WMoN (space group Imma) by GGA-PBEsol => DOS near EF (about ±0.2 eV) 0.499 states/eV per atom
face-centered cubic La by GGA-PBEsol => DOS near EF (about ±0.2 eV) 1.946 states/eV per atom, average electron speed at the Fermi level 3.930 10⁵ m/s, directionally averaged bare plasma frequency 5.318 eV, orientationally averaged ρλ figure of merit 7.883 10⁻¹⁶ Ω m²
Si5C3Ge2 (space group Imm2, no. 44), (001) biaxial strain, ε = +3% by GGA-PBEsol => DOS near EF (about ±0.2 eV) 0.142 states/eV per atom, energy relative to the unstrained structure 16.86 meV/atom, mean in-plane normal stress in the tension-positive convention 6.614 GPa
PtSiCSn (space group P3m1, no. 156) by optB88-vdW => DOS near EF (about ±0.2 eV) 0.293 states/eV per atom
K2ZrMoS6 (space group P4/mmm, no. 123), P = 6 GPa by GGA-PBE => DOS near EF (about ±0.2 eV) 0.435 states/eV per atom
WMoN2 (space group P-6m2, no. 187) by GGA-PBEsol => DOS near EF (about ±0.2 eV) 0.444 states/eV per atom
Ag2HgGe (space group F-43m, no. 216), lattice parameters set to Ag2HgSn values by revPBE => DOS near EF (about ±0.2 eV) 0.464 states/eV per atom, average electron speed at the Fermi level 8.488 10⁵ m/s
Mn3RuSn4 (space group R3, no. 146), P = 4 GPa by optB86b-vdW => DOS near EF (about ±0.2 eV) 0.521 states/eV per atom, spin polarisation in the vicinity of the Fermi level -41.35 %, largest single-site spin moment (m_max) 2.617 μB
NiCuO4 (space group Amm2, no. 38) by r2SCAN+rVV10 => DOS near EF (about ±0.2 eV) 0.514 states/eV per atom
tetragonal BaNi2As2 (space group I4/mmm, no. 139) by rSCAN => DOS near EF (about ±0.2 eV) 0.723 states/eV per atom
PdAuBi8 (space group C222, no. 21), (100) biaxial strain, ε = -1% by r²SCAN => DOS near EF (about ±0.2 eV) 0.563 states/eV per atom, energy relative to the unstrained structure 1.733 meV/atom, mean in-plane normal stress in the tension-positive convention -0.853 GPa
Cu4PdNiSn2 (space group Pmm2, no. 25), (001) biaxial strain, ε = -1% by GGA-PBEsol => DOS near EF (about ±0.2 eV) 0.385 states/eV per atom, energy relative to the unstrained structure 1.906 meV/atom, mean in-plane normal stress in the tension-positive convention -2.099 GPa
CuCdO2 (space group P3m1, no. 156) by rSCAN => DOS near EF (about ±0.2 eV) 0.732 states/eV per atom, average electron speed at the Fermi level 1.961 10⁵ m/s
Zr6NiTe2 (space group P-62m, no. 189), (10-10) biaxial strain, ε = -0.8% by DFT-LDA => DOS near EF (about ±0.2 eV) 0.611 states/eV per atom, energy relative to the unstrained structure 1.910 meV/atom, mean in-plane normal stress in the tension-positive convention -1.899 GPa
Ru3Ir (space group Imm2) by GGA-PBEsol => DOS near EF (about ±0.2 eV) 0.784 states/eV per atom, average electron speed at the Fermi level 6.083 10⁵ m/s
2H-AgNiO2 (space group P6_3/mmc, no. 194), lattice parameters set to AuNiO2 values by RPBE => DOS near EF (about ±0.2 eV) 0.470 states/eV per atom, spin polarisation in the vicinity of the Fermi level 85.78 %, largest single-site spin moment (m_max) 0.792 μB [expt.: unstrained AgNiO2 (2H hexagonal, charge-ordered sqrt3 x sqrt3 cell, P6322): ordered moment 1.522 μB (for Ni, 4 K, neutron powder diffraction)]